Computed values

We ran r²SCAN on Tl2PbO3 in Cmcm and found that its V/N is 19.5 Å^3/atom.
When 3R-MoSSe is calculated with DFT-LDA, the V/N is 18.4 Å^3/atom.
When MnMo in Cmmm, no. 65 is calculated with GGA-PBEsol, the crystal density is 9.486 g/cc, the average nearest-neighbour interatomic distance is 2.546 Å, the unit-cell edge length a is 3.068 Å, the length of lattice vector b is 4.237 Å, the cell parameter along the c axis is 4.064 Å and the Mo-site bond length averaged over the 14 nearest neighbours is 2.752 Å.
When cubic diamond (C) is calculated with rVV10, the G_H is 511.2 GPa, the VRH Young's modulus is 1093 GPa, the ΔE relative to R-3m (form 1) is 150.6 meV per atom, the Poisson's ratio (Voigt–Reuss–Hill average) is 0.069 and the H_V (empirical estimate) is 77.19 GPa. When it is measured, the shear modulus is 535.7 GPa (diamond), the Young's modulus is 1000 GPa (diamond, type IIa), the Poisson's ratio is 0.07 (diamond, CVD) and the Knoop hardness is 7000 kgf/mm², or 68.65 GPa (diamond, natural).
When ilmenite-type LiNbO3 in R-3, no. 148 is calculated with GGA-PBEsol (remark: doubtful), the electron band mass is 2.28 m0.
When CdZnS2 in P-4m2 (P222 order) is calculated with GGA-PBE, the computed VBM–CBM gap is 1.36 eV.
When a 2D sheet of CdI2 (biaxial in-plane strain ε = +1.5%) is calculated with WC, the strain energy per atom is 2.692 meV per atom and the average in-plane stress (tensile positive) is 0.529 N/m.
We ran DFT-LDA on AlAs3Ga3P in Amm2, no. 38 (-0.8% axial strain in the [010] direction) and found that its electron band mass is 0.07 m0.
When ZrWSi4 in F222 (on the lattice of TiWSi4) is calculated with GGA-PBE, the D(E) averaged from about 0.2 eV below to about 0.2 eV above E_F is 0.284 states/eV per atom.
We ran CHGNet 0.3.0 (machine-learned potential) on O5SbTa in I4mm, no. 107 and found that its V/N is 19.0 Å^3/atom.
We ran r²SCAN on Au3CuSn4 in P2/m, no. 10 (+1.5% axial strain in the [001] direction) and found that its longest Au bond length in the first coordination shell is 2.971 Å and its mean lateral strain ε_lat is -0.624 %.
We ran GGA-PBEsol on a 2D sheet of HfSe2Te2V (ε = +2% along the shortest lattice translation, zero transverse strain) and found that its computed VBM–CBM gap is 0.00 eV.
When InMn2O6Sc in P-3m1, no. 164 ((0001) in-plane biaxial strain of -3.6%) is calculated with DFT-LDA, the largest atomic spin magnetic moment is 3.479 μ_B.
When simple cubic Sb (1 GPa) is calculated with PET-OMAD-S (machine-learned potential), the V/N is 28.2 Å^3/atom. Experiment gives Sb (Pm-3m) at ambient pressure a volume of 31.55 Å³/atom (diffraction).
We ran MACE-MPA-0 (machine-learned potential) on AlCu4In3O8 in P2/m, no. 10 and found that its G_H is 41.03 GPa, its VRH Young's modulus is 111.1 GPa, its Poisson's ratio (Voigt–Reuss–Hill average) is 0.353, its v_L (polycrystal) is 5.545 km s⁻¹, its aggregate shear-wave velocity V_S is 2.640 km s⁻¹ and its Θ_D (elastic) is 373.3 K.
We ran HSE06@PBE on Y2GeSiO7 in Cm (+1.5% uniaxial strain along [001]) and found that its computed minimum direct energy gap is 6.167 eV.
We ran GGA-PBE on Ag3Au in Pm-3m, no. 221 (cell parameters taken from Ag3In) and found that its softest optical mode frequency at q = 0 (negative if unstable) is 76.70 cm-1.
When GaIn5Sb6 in Cm, no. 8 is calculated with PET-MAD-S 1.6 (machine-learned potential), the compression modulus is 44 GPa.
When Al2LiPd in Fm-3m, no. 225 (5 GPa) is calculated with rev-vdW-DF2, the D(E) averaged from about 0.2 eV below to about 0.2 eV above E_F is 0.221 states/eV per atom, the ⟨v_F⟩ is 10.76 10⁵ m/s, the G_H is 63.78 GPa, the VRH Young's modulus is 164.4 GPa, the single-crystal elastic constant C11 is 167.3 GPa and the single-crystal elastic constant C12 is 110.7 GPa.
We ran SCAN on HfO6Sr2Ti in Pmm2, no. 25 (+4.5% [010]/[100] shear strain) and found that its electron band mass is 1.56 m0.
When MgO2Zn in P3m1, no. 156 is calculated with vdW-DF-C09, the computed VBM–CBM gap is 1.84 eV. Experimentally, Mg0.5Zn0.5O (alloy) has a band gap of 4.5 eV (film, metastable solid solution).
When Nb4AsP3 in Pmm2 (+2% biaxial strain in the (001) plane) is calculated with DFT-LDA, the computed VBM–CBM gap is 0.00 eV.
When orthorhombic perovskite LaO3Sc is calculated with HSE, the computed VBM–CBM gap is 5.83 eV. In experiments on it, the band gap is 6.0 eV (onset of optical conductivity).
When In5P2Sb3 in R3m, no. 160 ((11-20) in-plane biaxial strain of -2.25%) is calculated with PET-MAD-S 1.6+D3(BJ) (machine-learned potential), the strain energy per atom is 9.391 meV per atom and the average of the two in-plane principal stresses (tension taken as positive) is -2.217 GPa.